Mg₃Zn₂O₅ (magnesium zinc oxide) [C2/m, no. 12] was studied in PBE+D3, where its theoretical E_gap equals 2.49 eV.
A (100) slab of ZrSiO₄ (zirconium silicate) [I4̄m2, no. 119] (3.8 Å film) was studied in HSE06@PBE, where its theoretical E_gap equals 5.50 eV. Experimentally, bulk ZrSiO4 (phase not stated) has a band gap of 6.5 eV.
Within PBE, the (11-20) surface of GaAlNP [P3m1] (5.3 Å film) is found to have a theoretical E_gap of 0.99 eV.
Within PBEsol, a (010) slab of monoclinic technetium dioxide (7.1 Å film) is found to have a theoretical E_gap of 0.00 eV.
Within PBE, WMoS₄ (tungsten molybdenum sulfide) [Cmmm, no. 65] is found to have a theoretical E_gap of 0.00 eV. Experimentally, WMoS4 (alloy, P63/mmc) has a band gap of 1.4 eV (photoluminescence at ambient conditions).
Within PBE, a (100) slab of Ba-Al compound BaAl₄ [I4/mmm, no. 139] (13.7 Å film) is found to have a theoretical E_gap of 0.00 eV.
Within PBE, a (101) slab of alpha-tungsten disilicide (12.0 Å film) is found to have a theoretical E_gap of 0.00 eV. Experimentally, WSi2 (hexagonal, P6222) has a band gap of 0.4 eV (film, from temperature dependence of resistivity, resistivity versus temperature).
Within HSE06@PBE, a (010) slab of HfSiO₄ (hafnium silicate) [Cmmm, no. 65] (6.5 Å film) is found to have a theoretical E_gap of 3.99 eV. In experiments on bulk HfSiO4 (amorphous), the band gap is 6.0 eV.
A (110) slab of Mn-Zn-Al compound Mn₃Zn₂Al [P4/mmm, no. 123] (5.8 Å film) was studied in AM05, where its theoretical E_gap equals 0.00 eV.
The (001) surface of BaTeO3 [P21/m] (20.3 Å film) was studied in r²SCAN, where its theoretical E_gap equals 3.06 eV. Experimentally, BaTeO3 (P21/m) has an optical gap of 3.8 eV (from a Tauc plot for direct transitions, at an unstated temperature, by diffuse reflectance, on a powder).
Within LDA, a (112̄0) slab of Zn₂STe [R3m, no. 160] (8.1 Å film) is found to have a theoretical E_gap of 2.06 eV. Experiment gives bulk ZnS0.5Te0.5 (alloy) a band gap of 2.36 eV.
wurtzite zinc oxide [P6₃mc, no. 186] was studied in PBE, where its theoretical E_gap equals 0.73 eV. When it is measured, the band gap is 3.34 eV.
Within r²SCAN, WMoO₆ (tungsten molybdenum oxide) [Amm2, no. 38] is found to have a theoretical E_gap of 0.42 eV.
stishovite (SiO2) [P42/mnm] was studied in SCAN, where its theoretical E_gap equals 5.88 eV. When SiO2 (P42/mnm) is measured, the optical gap is 8.75 eV (single crystal, 290 K, optical absorption threshold).
Within LDA+SOC, a 2D slab of gamma-gallium selenide [R3m, no. 160] (2 layers) is found to have a theoretical E_gap of 1.38 eV. As measured, GaSe (R3m) has a band gap of 3.5 eV (film, doped, 1 layer, 77 K, Scanning tunnelling spectroscopy).
Within PBEsol+D3(BJ), a (110) slab of zinc-blende ZnSe (14.2 Å film) is found to have a theoretical E_gap of 1.53 eV. Experimentally, bulk ZnSe (cubic, F-43m) has a band gap of 2.67 eV (300 K).